Calculated properties

Formula  measured  Functional  Volume [Å³/atom]
cotunnite-type manganese difluoride  MnF2 (P42/mnm): volume 13.11 Å³/atom (diffraction)  r2SCAN+U  10.8